Simulation summary

compound	symmetry	system	theory	remark	result	lab value
Cs<sub>2</sub>SiF<sub>6</sub>	Fm-3m, #225	(111) in-plane biaxial strain of -1%	PBEsol	-	calculated min. direct gap 7.246 eV	-
NaLi2InF6	R3	-	GW (G₀W₀@r2SCAN)	-	calculated min. direct gap 9.502 eV	-
Sn<sub>3</sub>Pb<sub>3</sub>STe<sub>5</sub>	Cm, #8	-	TASK	-	calculated min. direct gap 0.940 eV	-
CaZrSiGeO<sub>7</sub>	P1, #1	-	DD-PBE0	-	calculated min. direct gap 7.596 eV	-
InGaAlSb<sub>3</sub>	Cm, #8	[001] axis strained uniaxially by -3%	GW (G₀W₀@r2SCAN)	doubtful: the k-mesh, or the interpolation on it, may be too coarse	calculated min. direct gap 1.096 eV	-
BaSrRhH5	Imm2	-	EV93	-	calculated min. direct gap 0.785 eV	-
C7H11NO4	P21	at 4 GPa	HSE06+D3(BJ)	-	calculated min. direct gap 6.161 eV; harmonic mean of the directional hole effective masses 2.444 m₀	-
Mg<sub>2</sub>RuH<sub>6</sub>	Fm-3m, #225	at a pressure of 12 GPa	DD-RSH-CAM	doubtful: the k-points may have missed a band edge, or a crossing of bands	calculated min. direct gap 5.587 eV	-
LuBiAl<sub>2</sub>O<sub>6</sub>	P4/mmm, #123	-	HISS	-	calculated min. direct gap 5.206 eV	-
Sc<sub>2</sub>Bi<sub>2</sub>Sb<sub>2</sub>Se<sub>9</sub>	Cm, #8	-	r2SCANh	-	calculated min. direct gap 1.512 eV	-
Sr<sub>2</sub>SiCN<sub>4</sub>	C2/m, #12	(001) in-plane biaxial strain of -0.8%	HSE06@PBE	-	calculated min. direct gap 2.767 eV	-
SiH<sub>4</sub>	C2/c, #15	at a pressure of 2 GPa	rev-vdW-DF2	-	calculated min. direct gap 5.769 eV	-
ordered GaP<sub>0.5</sub>As<sub>0.5</sub>	R-3m, #166	-	HSE06	-	calculated min. direct gap 1.730 eV	GaP0.5As0.5 (alloy, F-43m): smallest direct gap = 2.04 eV (polycrystal, 1e+17 carriers per cm³, 300 K, electroreflectance)
GaNbF8	Amm2	on the lattice of InNbF8	HSE06+D3	-	calculated min. direct gap 5.683 eV; median energy of optical transitions 12.63 eV	-
FeNb<sub>2</sub>S<sub>6</sub>	Cm, #8	[010] axis strained uniaxially by +0.8%	DSH	-	calculated min. direct gap 1.966 eV	-
C<sub>10</sub>H<sub>4</sub>Cl<sub>5</sub>NO<sub>2</sub>S	P-1, #2	[001] axis strained uniaxially by -2%	HSE06+D3(BJ)	-	calculated min. direct gap 3.336 eV; strain energy 0.134 meV per atom; longitudinal stress in uniaxial tension (+) or compression (−) -0.199 GPa	-
Ag2GeS3	Cmc21	+2.4% biaxial strain in the (100) plane, other dimensions held	GW (G₀W₀@r2SCAN)	-	calculated min. direct gap 1.703 eV	unstrained Ag2GeS3 (Cmc21): smallest direct gap = 2.13 eV (powder, UV-vis diffuse reflectance)
LiIBr2	R-3m	-	HSE06	-	calculated min. direct gap 1.959 eV; harmonic mean of the directional hole effective masses 1.078 m₀	-
double perovskite Ba<sub>2</sub>YNbO<sub>6</sub>	-	+2.4% (001) biaxial strain, out-of-plane dimension fixed	HSE06@PBE	-	calculated min. direct gap 4.721 eV	unstrained Ba2YNbO6 (Fm-3m): band gap = 3.8 eV (powder, diffuse reflectance)
CaSnTe<sub>2</sub>	P4/mmm, #123	-	HSE06	doubtful	calculated min. direct gap 0.482 eV	-
PbSnMgSe<sub>3</sub>	P2<sub>1</sub>/m, #11	-	HSE06	-	calculated min. direct gap 1.633 eV	-
Sr2Te3	P-1	-	r2SCAN+D3(BJ)	-	calculated min. direct gap 0.965 eV	-
Ti<sub>4</sub>SnS<sub>10</sub>	C2/m, #12	(001) in-plane biaxial strain of +2.4%	HSE06+D3	-	calculated min. direct gap 1.081 eV; strain energy 5.294 meV per atom; direction-averaged in-plane stress σ<sub>ip</sub> (positive for tension) 1.879 GPa	-
orthorhombic BaSi<sub>2</sub>	-	(100) in-plane biaxial strain of +1.2%	r2SCANh	-	calculated min. direct gap 1.532 eV	BaSi2 (Pnma): smallest direct gap = 1.39 eV (film, 500 nm, 295 K, direct absorption edge from photocurrent spectrum)